First-principles data

YScAgZn [F-43m]; PET-OMAD-S (machine-learned potential); bulk modulus K 73 GPa
As1 F5 K2 O1 [I4mm]; DFT-HSE06; bulk modulus K 20 GPa
Ru4CuAl5 [P4/m]; SevenNet-0 (machine-learned potential); bulk modulus K 162 GPa
B1 K2 Na1 P2 [C2/m]; DFT-r2SCAN; bulk modulus K 22 GPa
La1 Se3 Yb1 [Cmcm]; DFT-PBEsol; bulk modulus K 70 GPa
C1 N3 Ta4 [P-6m2]; DFT-PBEsol; bulk modulus K 346 GPa
ordered InSe$_{0.75}$S$_{0.25}$ [P2/m]; PET-OMAD-S+D3(BJ) (machine-learned potential); bulk modulus K 36 GPa
As2 In8 P5 Sb1 [Amm2]; PET-OMat-S (machine-learned potential); bulk modulus K 51 GPa
Pt1 Sr1 Zn1 [P-6m2]; MACE-MPA-0 (machine-learned potential); bulk modulus K 55 GPa
Zr4S7Se [Cm]; DFT (LDA); bulk modulus K 44 GPa
Cd2 Hg1 S2 Te1 [I-4m2]; DFT-PBEsol; bulk modulus K 53 GPa
ZrNbCGe [P-3m1]; DFT-PBEsol; bulk modulus K 180 GPa
zircon-type YVO$_4$; DFT-r2SCAN; bulk modulus K 141 GPa [measured: bulk modulus = 130 GPa (powder, high-pressure X-ray diffraction in nitrogen)]
Mg1 P2 Pd5 Y1 [P4/mmm]; MACE-MPA-0 (machine-learned potential); bulk modulus K 126 GPa
LaGa3Al [I4mm]; DFT-PBEsol; bulk modulus K 73 GPa
La2AsBi [R-3m]; PET-OMat-S (machine-learned potential); bulk modulus K 53 GPa